Computed values

Task: estimate the DFT-LDA result for cubic ZnTe ((001) biaxial strain, ε = -2.4%).
Answer: computed band gap E_g 1.12 eV
Measurements on unstrained ZnTe (F-43m) find a band gap of 2.26 eV.

Q: What does DFT (PBEsol) give for Mg₈Sn₃Ge [Pm3̄m] (remark: doubtful: the gap is so narrow that the bands may be crossed or inverted)?
A: The computed band gap E_g is 0.03 eV.

Task: estimate the HSE06 hybrid DFT result for cubic BaF2 [Fm-3m] (at 10 GPa).
Answer: computed band gap E_g 9.37 eV
Experiment gives BaF2 (cubic fluorite, Fm-3m) at ambient pressure a band gap of 11.0 eV.

Task: estimate the rSCAN result for BaCd [Pm3̄m].
Answer: computed band gap E_g 0.00 eV